Computed values

| Formula | Space group | Case | experiment | Method | Remark | Result |
|---|---|---|---|---|---|---|
| AlLuLa$_2$O$_6$ | P-6m2 | - | - | DFT-r2SCAN | - | ρ$_{calc}$ 6.420 g/cm³; ⟨d$_{NN}$⟩ 2.095 angstrom; a-axis length 3.782 angstrom; c lattice constant 12.02 angstrom; average distance from the Lu site to its 5 nearest neighbors 2.179 angstrom |
| TaSbO$_5$ | P1 | P1 ordering, 33% unlike pairs | - | DFT-PBEsol | - | ρ$_{calc}$ 6.602 g/cm³; ⟨d$_{NN}$⟩ 1.931 angstrom; a-axis length 5.453 angstrom; unit cell dimension b 6.763 angstrom; c lattice constant 8.580 angstrom |
| CdCsClI$_2$ | Pmmm | - | - | DFT-PBE | - | ρ$_{calc}$ 4.520 g/cm³; ⟨d$_{NN}$⟩ 3.090 angstrom; a-axis length 4.493 angstrom; unit cell dimension b 5.292 angstrom; c lattice constant 8.259 angstrom; average distance from the Cd site to its 2 nearest neighbors 2.646 angstrom |
| NiPt$_2$RuSi$_2$ | R-3m | - | - | DFT (LDA) | - | ρ$_{calc}$ 11.73 g/cm³; ⟨d$_{NN}$⟩ 2.376 angstrom; a-axis length 3.287 angstrom; c lattice constant 27.50 angstrom; average distance from the Ru site to its 6 nearest neighbors 2.723 angstrom |
| lead zirconium oxide | Pm-3m | under 5 GPa | PbZrO3 (cubic perovskite, Pm-3m) at ambient pressure: density = 7.9826 g/cm³ (520 K, X-ray density from lattice constant) | DFT-PBEsol | doubtful | ρ$_{calc}$ 8.327 g/cm³ |
| CrPCl | P3m1 | - | - | rev-vdW-DF2 | - | ρ$_{calc}$ 3.465 g/cm³; ⟨d$_{NN}$⟩ 2.354 angstrom; a-axis length 3.451 angstrom; c lattice constant 5.502 angstrom; average distance from the P site to its 3 nearest neighbors 2.260 angstrom |
| zinc metastannate | R32 | input structure: R3, No. 146 | - | DFT-PBEsol | - | ρ$_{calc}$ 6.739 g/cm³; ⟨d$_{NN}$⟩ 2.033 angstrom; a-axis length 5.278 angstrom; c lattice constant 14.22 angstrom; shortest interatomic distance involving Sn 2.041 angstrom |
| GaAlO3 | R32 | - | - | DFT-PBE | - | ρ$_{calc}$ 5.101 g/cm³; ⟨d$_{NN}$⟩ 1.914 angstrom; a-axis length 4.941 angstrom; c lattice constant 13.37 angstrom; average distance from the Ga site to its 6 nearest neighbors 2.023 angstrom |
| Sr4Te3Se | Pm-3m | - | - | DFT-PBEsol | - | ρ$_{calc}$ 4.856 g/cm³; ⟨d$_{NN}$⟩ 3.262 angstrom; a-axis length 6.525 angstrom; average distance from the Sr site to its 6 nearest neighbors 3.262 angstrom |
| ZnCaCd$_2$Mg$_2$Se$_6$ | Cm | - | - | DFT-r2SCAN | - | ρ$_{calc}$ 4.231 g/cm³; ⟨d$_{NN}$⟩ 2.568 angstrom; a-axis length 15.94 angstrom; unit cell dimension b 4.278 angstrom; c lattice constant 10.17 angstrom; conventional unit cell angle β 105.3 deg |
| TiBNP | P-6m2 | - | - | rev-vdW-DF2 | - | ρ$_{calc}$ 3.549 g/cm³; ⟨d$_{NN}$⟩ 1.899 angstrom; a-axis length 3.290 angstrom; c lattice constant 5.174 angstrom; average distance from the Ti site to its 3 nearest neighbors 1.899 angstrom |
| SnTiCa$_2$O$_6$ | P4/mmm | - | - | DFT-PBE | - | ρ$_{calc}$ 4.540 g/cm³; ⟨d$_{NN}$⟩ 2.113 angstrom; a-axis length 3.979 angstrom; c lattice constant 7.920 angstrom; average distance from the Sn site to its 6 nearest neighbors 2.010 angstrom |
| NbGe | Fm-3m | - | - | DFT-PBEsol | - | ρ$_{calc}$ 7.832 g/cm³; ⟨d$_{NN}$⟩ 2.599 angstrom; a-axis length 5.197 angstrom; average distance from the Nb site to its 6 nearest neighbors 2.599 angstrom |
| ordered SrHf$_{0.5}$Zr$_{0.5}$O$_3$ | Pmm2 | - | - | DFT-r2SCAN | - | ρ$_{calc}$ 6.381 g/cm³; ⟨d$_{NN}$⟩ 2.205 angstrom; a-axis length 4.126 angstrom; unit cell dimension b 8.255 angstrom; c lattice constant 4.133 angstrom; average distance from the Zr site to its 6 nearest neighbors 2.071 angstrom |
| LiFeO2 | I41/amd | - | LiFeO2 (cubic, Fm-3m): density = 4.368 g/cm³ (single crystal) | DFT-PBEsol | - | ρ$_{calc}$ 4.430 g/cm³; ⟨d$_{NN}$⟩ 2.026 angstrom; a-axis length 5.806 angstrom; c lattice constant 8.432 angstrom; average distance from the Fe site to its 4 nearest neighbors 1.998 angstrom |
| copper tantalum selenide | P-43m | - | a = 5.664 Å (powder) | DFT-PBEsol | - | ρ$_{calc}$ 6.493 g/cm³; ⟨d$_{NN}$⟩ 2.434 angstrom; a-axis length 5.602 angstrom; average distance from the Se site to its 4 nearest neighbors 2.435 angstrom |
| WNbS4 | P-6m2 | - | - | PBE+D3(BJ) | - | ρ$_{calc}$ 6.234 g/cm³; ⟨d$_{NN}$⟩ 2.435 angstrom; a-axis length 3.223 angstrom; c lattice constant 11.99 angstrom; average distance from the Nb site to its 6 nearest neighbors 2.448 angstrom |
| HfMoSe₄ | No. 10 | - | - | PBE+D3(BJ) | - | ρ$_{calc}$ 7.721 g/cm³; ⟨d$_{NN}$⟩ 2.583 angstrom; a-axis length 6.026 angstrom; unit cell dimension b 3.472 angstrom; c lattice constant 6.068 angstrom; conventional unit cell angle β 90.12 deg |
| WSi3O8 | C2 | - | - | DFT-PBEsol | doubtful: a missing or small moment may come from starting with too little spin, or none | ρ$_{calc}$ 3.342 g/cm³; ⟨d$_{NN}$⟩ 1.644 angstrom; a-axis length 7.904 angstrom; unit cell dimension b 6.240 angstrom; c lattice constant 7.984 angstrom; conventional unit cell angle β 91.31 deg |
| MoTi$_4$N$_3$ | P6$_3$/mmc | - | - | DFT-PBEsol | - | ρ$_{calc}$ 6.172 g/cm³; ⟨d$_{NN}$⟩ 2.169 angstrom; a-axis length 2.930 angstrom; c lattice constant 23.85 angstrom; average distance from the Mo site to its 12 nearest neighbors 2.906 angstrom |
| Al$_3$As$_2$Sb | P3m1 | - | - | DFT-r2SCAN | - | ρ$_{calc}$ 3.902 g/cm³; ⟨d$_{NN}$⟩ 2.492 angstrom; a-axis length 4.132 angstrom; c lattice constant 10.15 angstrom; average distance from the Al site to its 4 nearest neighbors 2.534 angstrom |
| CdMg$_5$O$_6$ | C2/m | - | - | DFT-PBE | - | ρ$_{calc}$ 4.408 g/cm³; ⟨d$_{NN}$⟩ 2.107 angstrom; a-axis length 13.43 angstrom; unit cell dimension b 3.073 angstrom; c lattice constant 6.189 angstrom; conventional unit cell angle β 103.3 deg |
| MgZnTe2 | R-3m | - | - | DFT-r2SCAN | - | ρ$_{calc}$ 5.729 g/cm³; ⟨d$_{NN}$⟩ 2.905 angstrom; a-axis length 4.126 angstrom; c lattice constant 20.34 angstrom; average distance from the Mg site to its 6 nearest neighbors 2.963 angstrom |
| AlGaSe$_3$ | R-3c | - | - | DFT-PBEsol | - | ρ$_{calc}$ 5.143 g/cm³; ⟨d$_{NN}$⟩ 2.396 angstrom; a-axis length 6.480 angstrom; c lattice constant 17.77 angstrom; average distance from the Ga site to its 3 nearest neighbors 2.359 angstrom |